DFT results

## As1 Ga3 N2 P1 Sb1 (Cm, #8)
DFT-PBEsol results
DOS within ~0.2 eV of E$_F$: 0.134 states/eV per atom

## calcium manganese platinum oxide (CaMn$_3$Pt$_4$O$_{12}$) (Immm, #71)
DFT-r2SCAN results
largest on-site spin moment: 4.280 μB

## Bi1 Ge1 Sb1 Te4 (R3m, #160)
DFT (LDA) results
cell volume per atom: 30.0 Å³ per atom

## hexagonal silver oxide
DFT-r2SCAN results
lattice parameter a: 3.178 Å
cell length c: 4.883 Å
density: 9.011 g/cc
average nearest-neighbor distance ⟨d$_{NN}$⟩: 2.314 Å
smallest first-neighbour distance of silver: 2.314 Å
d$_{max}$ from Ag to its first coordination shell: 2.314 Å
measured: a = 3.072, c = 4.941 Å (CdI2 type, phase obtained at high temperature and pressure); Ag2O (cubic, Pn-3m): density 7.14 g/cm³ (289.65 K)

## orthorhombic LaScO3 (Pnma)
HSEsol results
calculated minimum vertical band gap: 5.839 eV
measured: band gap 6.0 eV (onset of optical conductivity)

## α-PbO2-type titanium dioxide
DFT-PBEsol results
cell volume per atom: 10.2 Å³ per atom
measured: TiO2 (P42/mnm): volume 10.41 Å³/atom (diffraction)

## Al2 O3 S1 Tl2 (R$\bar{3}$m, #166)
DFT (LDA) results
hole effective mass m$_h$* harmonically averaged over directions: 0.840 m_e

## WTi2SnS8 (C2/m), -2% uniaxial strain along [001]
PET-MAD-S 1.6 (machine-learned potential) results
cell volume per atom: 20.3 Å³ per atom

## Sn2Si4C5Ge (Cm), +2.25% shear strain between [010] and [100]
DFT-r2SCAN results
average nearest-neighbor distance ⟨d$_{NN}$⟩: 1.961 Å
smallest first-neighbour distance of carbon: 1.853 Å
d$_{max}$ from C to its first coordination shell: 1.997 Å

## ordered GaTe$_{0.5}$Se$_{0.5}$, free-standing 2D crystal
revPBE results
lowest optical-branch frequency at the BZ center (negative for an imaginary mode): 43.97 cm⁻¹

## barium tin hafnium oxide (BaSnHf$_2$O$_6$) (P4/mmm, #123)
HSE06@PBE results
calculated band-gap energy: 3.91 eV

## tantalum vanadium carbide (Ta$_3$VC$_2$) (P6$_3$/mmc, #194)
MACE-MPA-0 (machine-learned potential) results
elastic constant C$_{44}$: 62.88 GPa
Hill-averaged Poisson ratio: 0.358
polycrystalline longitudinal sound velocity: 5.340 km s⁻¹
transverse wave speed c$_T$ in a polycrystalline solid: 2.508 km s⁻¹
Debye temperature from elastic constants: 354.0 K